Calculated properties

crystal & space group & system & theory & remark & net magnetic moment μ [μ_B/atom] & experimental value \\
\hline
XA-type Fe$_{2}$CoSi & - & - & PBEsol+SOC & - & 1.22 & saturation moment per atom = 1.248 μB (inverse Heusler Xa (Hg2CuTi type)) \\
monoclinic Sc$_{2}$CrMn$_{2}$Fe & C2/m & - & rVV10 & doubtful & 0.45 & - \\
monoclinic Mn$_{2}$Fe$_{3}$ & C2/m & - & rev-vdW-DF2 & - & 1.51 & - \\
tetragonal V$_{2}$MnRu$_{2}$Ir & I4/mmm & - & DFT-r2SCAN & not the ground state & 0.91 & - \\
antiperovskite Co$_{3}$MgC & - & - & DFT-r2SCAN & doubtful: the run may have ended in a false, metastable or unconverged electronic or spin state & 0.44 & - \\
hexagonal erbium disilicide & - & - & DFT-HSE06 & not the ground state & 1.04 & - \\
monoclinic ordered Ni$_{4}$Sn$_{0.5}$Ge$_{0.5}$ & C2/m & on the lattice of Pd8SnGe & DFT-r2SCAN & - & 0.46 & - \\
trigonal MnNi$_{3}$Ga$_{2}$ & P$\bar{3}$m1 & -1.5% biaxial strain in the (0001) plane & HSEsol & - & 0.83 & - \\
orthorhombic MnNi$_{5}$ & Cmmm & on the lattice of TaNi5 & DFT (LDA) & - & 0.96 & - \\
cubic Sc$_{3}$FeO & Pm$\bar{3}$m & - & DFT-HSE06 & - & 0.26 & - \\
cubic NbWCr$_{2}$ & Fm$\bar{3}$m & on the lattice of VWCr2 & LAK & - & 0.17 & - \\
tetragonal MnCoSi$_{4}$ & P4/mmm & - & rSCAN & - & 0.12 & - \\